First-principles data

SrSnO<sub>2</sub> (space group P4mm)
functional: DFT-LDA
remark: doubtful: it includes the strain energy of another functional's geometry
formation energy from the elements: -2.23 eV per atom

Ruddlesden-Popper Sr2TiO4 (space group I4/mmm), -0.75% biaxial strain in the (100) plane
functional: rigid-ion Morse (force field)
elastic strain energy: 1.036 meV per atom
⟨σ<sub>∥</sub>⟩ (tension positive): -1.618 GPa

SnO2 (space group P3221)
functional: DFT-LDA
volume per atom: 14.5 Å^3/atom
measured: SnO2 (P42/mnm): volume 11.92 Å³/atom (diffraction)

In<sub>2</sub>GaP<sub>2</sub>Sb (space group Imm2)
functional: r2SCAN meta-GGA
remark: without LO-TO splitting
highest Γ-point phonon frequency: 346 cm^-1